According to r2SCAN+rVV10, the RbBa$_{3}$Hf$_{3}$O$_{8}$F$_{3}$(001) surface (P4/nmm, #129) (against: CdTe) has an ionization potential (semilocal DFT) of 3.58 eV and a semi-local DFT electron affinity (EA) of -0.44 eV.
According to r²SCAN, NiCu$_{4}$Be$_{4}$Tl (P4/nmm, #129) (remark: the magnetic order is undecided) has a magnetization M of 0.02 μB per atom.
According to r²SCAN, Ni$_{4}$Zn$_{3}$Pb (P4/nmm, #129) has a weighted surface energy γ̄ (Wulff shape) of 0.53 J m-2, a fractional area of the dominant set of symmetry-equivalent faces on the Wulff polyhedron of 75 %, an ECS flatness of 5.72, a Wulff shape elongation of 1, a Wadell sphericity of the Wulff polyhedron of 0.59 and an energy of formation of a 5 nm nanocrystal of -0.019 eV per atom.
According to r2SCAN+rVV10, Ca$_{3}$Pb$_{2}$SnTe$_{6}$ (C2/m, #12) has a density ρ of 5.93 g/cm³, a decomposition energy (negative if stable) of 34 meV/atom and an atomization energy per atom of 3.73 eV per atom.
At the r²SCAN level, Nb$_{6}$Tc$_{7}$Al (R-3, #148) shows a formation enthalpy of -0.44 eV per atom.
According to r²SCAN, Ba$_{2}$HfS$_{5}$ (P2, #3) has a volume of 27.5 Å3/atom.
At the a hybrid's calculation of manganese's light (HSE06 ΔSCF on r2SCAN+U's structure, scaled to measurement) level, Zn$_{5}$Se$_{4}$S (R3m, #160) shows an emission energy E$_{em}$ of Mn²⁺ of 2.15 eV.
According to r²SCAN, BiInSn$_{6}$Te$_{8}$ (P4/mmm, #123) has a calculated bandgap of 0.00 eV.
At the HSEsol level, CaBeC (P4/nmm, #129) shows a magnetization M of 0.00 μB per atom.
According to r2SCAN, against HSE06's band edges, a B$_{C}$ center in RbSc(CO$_{3}$)$_{2}$ (R-3, #148) has an acceptor transition level relative to the valence band maximum of 1.87 eV and a distance of the deepest charge transition level from the closer band edge of 1.87 eV.
According to r²SCAN, CsAg2Te2 (P4/mmm) (no spin) has a calculated bandgap of 0.00 eV.
According to r²SCAN, AgTa$_{7}$S$_{14}$ (P6$_{3}$/m, #176) has a formation enthalpy of -1.15 eV per atom.
At the r2SCAN+rVV10 level, Cs$_{3}$K$_{3}$Ba$_{4}$Ta$_{2}$O$_{12}$ (F222, #22) shows a formation enthalpy of -2.57 eV per atom.
At the r²SCAN level, Rb$_{2}$CaF$_{4}$ (I4/mmm, #139) shows a density ρ of 3.48 g/cm³, a decomposition energy (negative if stable) of 6 meV/atom and an atomization energy per atom of 4.49 eV per atom.
At the GGA-PBEsol level, Rh$_{3}$In$_{5}$Te$_{2}$ (I-43m, #217) shows a rigidity modulus of 44 GPa and a modulus of elasticity of 116 GPa.
According to r2SCAN+rVV10, Li3BiO3 (R-3) has a magnetization M of 0.00 μB per atom.